Calculated properties

vdW-DF2 gives ε-InSe [P-6m2] (remark: doubtful: the k-points may have missed a band edge, or a crossing of bands) a computed band gap of 0.19 eV. When InSe (P-6m2) is measured, the band gap is 1.31 eV (4 K, near-band-edge photoluminescence peak).
HSE06 predicts that monoclinic Ag₂TlInI₄ [No. 10] has a computed band gap of 2.34 eV.
HLE16 gives rhombohedral ordered BaSe₀.₅Te₀.₅ [No. 166] a computed band gap of 2.93 eV.
HSE06 gives BaO [P63/mmc] (at 4 GPa) a computed band gap of 3.42 eV. When BaO (phase not stated) at ambient pressure is measured, the band gap is 3.8 eV (123 to 303 K).
HSE06 predicts that Y2Zr2GeSi [P4mm] has a computed band gap of 0.00 eV.
HSE06 predicts that monoclinic KTiO₃ [No. 12] (lattice fixed to that of KHfO₃) has a computed band gap of 3.13 eV.
PBEsol gives trigonal KNaCu₂Se₂ [No. 164] (ε_biax = -2% in the (0001) plane) a computed band gap of 0.15 eV.
PBEsol predicts that orthorhombic Ag₃CuPd₂Sn₂ [No. 38] has a computed band gap of 0.00 eV.
HSE06 gives rhombohedral CsNbCl₆ [No. 148] (at 4 GPa) a computed band gap of 3.30 eV.
HSE06 predicts that cubic ZrRuNiGa [No. 216] has a computed band gap of 0.00 eV.
PBEsol predicts that orthorhombic Hg₃ZnS₂Te₂ [No. 25] (ε_biax = -1.2% in the (001) plane) has a computed band gap of 0.00 eV.
mBJ gives monoclinic HfO₂ a computed band gap of 5.66 eV. As measured, it has a band gap of 5.8 eV (monoclinic).
BLYP gives orthorhombic SrIn₂O₄ [No. 63] a computed band gap of 1.71 eV. When SrIn2O4 (orthorhombic, Pnma) is measured, the band gap is 3.8 eV (powder, UV-vis diffuse reflectance).
HISS predicts that rhombohedral MgHg₂ZnSe₄ [No. 160] has a computed band gap of 1.31 eV.
HSEsol predicts that alpha-Ga₂O₃ (ε_biax = +1% in the (101̄0) plane) has a computed band gap of 4.30 eV. Measurements on unstrained Ga2O3 (α, corundum, R-3c) find a band gap of 5.1 eV.
MS0 gives Ge3Pb3C2 [Cm] a computed band gap of 0.00 eV.